First-principles data

crystal, symmetry, case, theory, remark, result, experiment
rhombohedral BaMgTl2Cl6, R-3, -, HSE06, -, E_form -1.8 eV/atom, -
graphite (carbon), P6_3/mmc, +1% uniaxial strain along [1-100], LDA, -, cell volume per atom 9 Å3/atom, unstrained C (P63/mmc): volume = 8.82 Å³/atom (diffraction)
cubic TiPtNiAl, F-43m, -, PBEsol, -, electronic density of states near the Fermi level (within about 0.2 eV) 0.847 states/eV per atom; mean Fermi velocity ⟨v_F⟩ 2.940 10⁵ m/s; ħω_p (directional average) 3.832 eV; direction-averaged ρλ 10.43 10⁻¹⁶ Ω m², -
ε-indium monoselenide, P-6m2, at 4 GPa, HSE06+D3(BJ), -, computed band gap E_g 1.3 eV, "InSe (P-6m2) at ambient pressure: band gap = 1.31 eV (4 K, near-band-edge photoluminescence peak)"
Ti2TaGe, Fm-3m, -, rVV10, -, cell volume per atom 16 Å3/atom, -
monoclinic CsLiMgO2, C2/m, -, r²SCAN, doubtful, directional harmonic mean hole mass ⟨1/m_h*⟩⁻¹ 3.337 mₑ, -
tetragonal ordered Ga0.6Al0.4N, I-4m2, at 6 GPa, r²SCAN, -, "min. optical phonon freq. at Γ (imag. as negative) 144.2 cm^-1; lattice thermal conductivity at 300 K, averaged over x, y and z 122.2 W m-1 K-1; κ_ph(300 K) perpendicular to the c axis 146.1 W m-1 K-1; mean κ_lat of the monoisotopic crystal at T = 300 K 135.1 W m-1 K-1", "Ga0.6Al0.4N (alloy, P63mc): thermal conductivity = 25 W/(m K) (300 K, 0.7 um thick HVPE film on sapphire, 3-omega)"
rhombohedral Zr2Pt2PbSn, R3m, -, PBEsol, -, maximum phonon frequency at Γ (simulation cell) 215.9 cm^-1, -
orthorhombic BaSrAl4S4Se4, C222, at 2 GPa, r²SCAN, -, ε(0) 8, -
trigonal Cs3NaMoWO8, P3m1, -, PBEsol, -, min. optical phonon freq. at Γ (imag. as negative) 27.46 cm^-1; mean high-frequency relative permittivity 2.901; mean long-wavelength refractive index 1.703; refractive index difference n_e − n_o 0.040, -
wurtzite AlN, P63mc, -2.4% biaxial strain in the (11-20) plane, PBEsol, -, energy difference ΔE with respect to the unstrained lattice 14.71 meV per atom; average in-plane stress (σ_xx + σ_yy)/2 (tensile > 0) -9.212 GPa, -
cubic TiRuNiAl, F-43m, on the lattice of HfRuNiAl, HSE06, -, magnetic moment 0.2 Bohr magnetons per atom, -
monoclinic PdPt3Ag2S6, C2/m, -, PBEsol, -, bulk modulus B_0 75 GPa, -
tetragonal YFe2Ga2C, P4/mmm, "+3% biaxial strain in the (001) plane, other dimensions held", optB88-vdW, -, electronic density of states near the Fermi level (within about 0.2 eV) 0.831 states/eV per atom; energy difference ΔE with respect to the unstrained lattice 30.24 meV per atom; average in-plane stress (σ_xx + σ_yy)/2 (tensile > 0) 10.90 GPa, -
rhombohedral RbLaIn2I6, R3, -, HSE06, -, computed band gap E_g 3.1 eV, -
orthorhombic Ga5Sb3Se3, Pmm2, -, PBE0, -, computed minimum direct band gap 1.396 eV, -
tetragonal germanium carbide (GeC), P4_2/mnm, -, GFN1-xTB (tight binding), -, energy per atom referenced to the R3m structure 81.04 meV per atom, -
Ag2Zn2AlGaSe6, P1, -, PBEsol, doubtful: the gap is so narrow that the bands may be inverted, directional harmonic mean hole mass ⟨1/m_h*⟩⁻¹ 0.819 mₑ, -
LiI, P-3m1, "+1% uniaxial strain along [1-100], other dimensions held", r2SCAN+D3(BJ), -, energy difference ΔE with respect to the unstrained lattice 0.211 meV per atom; tension-positive uniaxial stress 0.212 GPa, -
orthorhombic barium titanate (BaTiO3), Amm2, +4.5% shear strain between [010] and [001], r²SCAN, doubtful: the cell may not be fully relaxed, ⟨d_NN⟩ 2.069 Å; minimum first-shell coordination distance d_min of Ba 2.786 Å, -
orthorhombic LaAg4In, Cmmm, -, HSE06, -, Debye temperature from elastic constants 229.3 K, -
cubic NaRa2O6Cl, Fm-3m, -, HSE06, -, computed band gap E_g 2.9 eV, -
Ga2Al3P4As, Imm2, -2.4% biaxial strain in the (010) plane, PBEsol, -, cell volume per atom 20 Å3/atom, -
tetragonal Zn2SnSiAs4, I-42m, -, HISS, -, cell volume per atom 23 Å3/atom, -